Simulation summary

When Sr2HfRuO6 (space group No. 12) is calculated with PBE, the density of states within about 0.2 eV of the Fermi energy is 0.268 states/eV per atom, the spin polarisation of the electronic states near the Fermi level is -98.28 % and the largest single-site spin moment (m_max) is 1.395 Bohr magnetons.

When Na2Pd3Se4 (space group Fddd) is calculated with PBEsol, the conduction-band effective mass is 0.40 m_0.

When rutile TiO2 (space group No. 136) is calculated with GW (G0W0 from PBE), the calculated energy band gap is 3.15 eV. Experimentally, it has a band gap of 3.0 eV (rutile, bulk).

When NaInO2 (space group R-3m) (at 5 GPa) is calculated with PBE, the calculated minimum direct band gap is 2.223 eV. In experiments on NaInO2 (R-3m) at ambient pressure, the band gap is 3.9 eV (powder).

We ran PET-OMat-S (machine-learned potential) on Hf2CoPt3Si4 (space group C222) and found that its mean atomic volume is 15.3 A^3/atom.

We ran HSE06@PBE on chalcopyrite AgAlSe2 and found that its calculated energy band gap is 2.11 eV. As measured, it has a band gap of 2.55 eV.

When SnGeSe4 (space group Cmmm) is calculated with PBE, the density is 5.251 g/cm3, the mean NN distance is 2.633 Å, the length of lattice vector a is 9.005 Å, the lattice parameter b is 9.057 Å, the c is 3.934 Å and the Se-site bond length averaged over the 3 nearest neighbours is 2.677 Å.

We ran rSCAN on GeSi2 (space group No. 164) (+1.2% [1-100] uniaxial strain) (remark: doubtful: the result may have an error that comes from the set-up or the analysis) and found that its directionally averaged hole effective mass (harmonic mean) is 0.186 m_0.

We ran r²SCAN on Mg3Zn3Al4N8 (space group No. 5) (-1.5% [010] uniaxial strain) and found that its first-shell Mg bond distance (max.) is 2.378 Å and its strain averaged over the two transverse directions is 0.649 %.

When HfZrCN (space group Pm) (+1% uniaxial strain along [010]) is calculated with PET-OMat-S (machine-learned potential), the E(ε) − E(0) is 1.452 meV/atom and the axial stress under uniaxial loading (tensile positive) is 3.746 GPa.

When Pb3Zr3In2N2 (space group No. 115) is calculated with PBEsol, the mean atomic volume is 22.3 A^3/atom.

We ran PW91 on W2PtGa5 (space group P4/mmm) (on the lattice of W2PtAl5) and found that its density of states within about 0.2 eV of the Fermi energy is 0.611 states/eV per atom.

When TiPtSi (space group No. 62) ((010)-plane biaxial strain: +1%) is calculated with PET-MAD-S 1.6 (machine-learned potential), the E(ε) − E(0) is 2.508 meV/atom and the average in-plane stress (tensile positive) is 2.612 GPa.

We ran PBEsol on Ga4Al3As7 (space group No. 160) (R3m-ordered, unlike-pair fraction 29%) and found that its configurational energy relative to the ordered R3m structure containing 14% unlike pairs is 0.906 meV/atom.

We ran SevenNet-l3i5 (machine-learned potential) on Ni3S4 (space group Fd-3m) (-1.6% biaxial strain in the (001) plane) and found that its E(ε) − E(0) is 3.871 meV/atom and its average in-plane stress (tensile positive) is -2.651 GPa.

We ran AM05 on In2GaAl2P5 (space group No. 8) (-3% biaxial strain in (001), no Poisson relaxation) and found that its directionally averaged hole effective mass (harmonic mean) is 0.265 m_0.

We ran AM05 on cubic VC and found that its compression modulus is 325 GPa.

When ZrTiN2 (space group No. 123) is calculated with PBEsol, the length of lattice vector a is 3.122 Å, the c is 4.394 Å, the density is 6.477 g/cm3 and the mean NN distance is 2.197 Å.

When CoMnP (space group P-62m) is calculated with MACE-MPA-0 (machine-learned potential), the c44 is 113.1 GPa.

When L10 PdPt is calculated with PBEsol, the density is 17.00 g/cm3, the mean NN distance is 2.750 Å, the length of lattice vector a is 2.754 Å, the c is 3.882 Å and the Pd-site bond length averaged over the 12 nearest neighbours is 2.751 Å.

When PtNi4Si10 (space group Immm) is calculated with PET-OMat-S (machine-learned potential), the mean atomic volume is 13.9 A^3/atom.

We ran r²SCAN on Ag2In (space group No. 194) and found that its E_form is -0.01 eV per atom.

We ran PET-OMAD-S+D3(BJ) (machine-learned potential) on hexagonal GaN ((10-10)-plane biaxial strain: +2.4%) (remark: without LO-TO splitting) and found that its highest Γ-point phonon frequency is 647 cm^-1. Experimentally, unstrained GaN (P63mc) has a highest zone-centre phonon of 692 cm⁻¹ (300 K, inelastic x-ray scattering).

We ran LDA on MoSeTe (space group No. 160) ((0001)-plane biaxial strain: +2.4%) and found that its mean atomic volume is 22.6 A^3/atom.